AuI<sub>2</sub>Tl in C2/m
functional: SCAN+rVV10
average volume per atom: 39.9 Å³ per atom

AlLa<sub>2</sub>SbTe<sub>6</sub> in Cm
functional: HSE06+D3(BJ)
average volume per atom: 33.5 Å³ per atom

Al<sub>5</sub>N<sub>3</sub>P<sub>2</sub> in R3m
functional: r²SCAN
average volume per atom: 14.0 Å³ per atom

La<sub>3</sub>LuO<sub>6</sub> in P3m1, at 5 GPa
functional: HSE06
average volume per atom: 14.9 Å³ per atom

Ga2AsSb in P3m1, -1.2% uniaxial strain along [11-20]
functional: r²SCAN
average volume per atom: 25.6 Å³ per atom

Mg<sub>2</sub>O<sub>4</sub>Pd in Cmmm
functional: MACE-MPA-0 (machine-learned potential)
average volume per atom: 11.4 Å³ per atom

MgO<sub>4</sub>Sc<sub>2</sub> in Imma
functional: PBEsol
average volume per atom: 11.7 Å³ per atom

germanium disulfide in P3<sub>1</sub>21, -0.75% biaxial strain in the (0001) plane
functional: HISS
average volume per atom: 22.6 Å³ per atom
measured: unstrained GeS2 (I-42d): volume 22.88 Å³/atom (diffraction)

CoIr<sub>3</sub>Sb<sub>4</sub>Te<sub>4</sub> in R3
functional: BLYP+U
average volume per atom: 24.1 Å³ per atom

As<sub>2</sub>SSc<sub>3</sub> in Immm, at 15 GPa
functional: r2SCAN+D3(BJ)
average volume per atom: 17.1 Å³ per atom

ISSc in R-3m
functional: PET-OMAD-S+D3(BJ) (machine-learned potential)
average volume per atom: 25.0 Å³ per atom

F<sub>3</sub>H<sub>2</sub>P in Cmcm
functional: optPBE-vdW
average volume per atom: 11.5 Å³ per atom

germanium in Cmcm
functional: LDA
average volume per atom: 21.8 Å³ per atom
measured: Ge (Fd-3m): volume 22.64 Å³/atom (298 K, diffraction)

Cd<sub>2</sub>Mg<sub>2</sub>SeTe<sub>3</sub> in Fmm2
functional: PET-OMAD-S (machine-learned potential)
average volume per atom: 32.0 Å³ per atom

Cd<sub>3</sub>PbS<sub>4</sub> in Cm
functional: r²SCAN
average volume per atom: 26.1 Å³ per atom

ZnGa2SeSTe2 in P1, triclinic, under biaxial strain of -3% in the (100) plane
functional: MACE-MPA-0+D3(BJ) (machine-learned potential)
average volume per atom: 25.3 Å³ per atom